First-principles data

crystal; space group; system; functional; atomic volume [Å³/atom]; experimental value
NaTaN2; R-3m; +4.5% biaxial strain in the (0001) plane; DFT-LDA; 12; -
Ba2ZrSnS6; P4/mmm, tetragonal; -; DFT (PBEsol); 25; -
V2TaMoP4; P-6m2; -; PET-MAD-S 1.6 (machine-learned potential); 14; -
cubic perovskite CsPbBr3; -; under 0.5 GPa pressure; DFT (PBE); 42; CsPbBr3 (Pm-3m) at ambient pressure: volume = 40.45 Å³/atom (diffraction)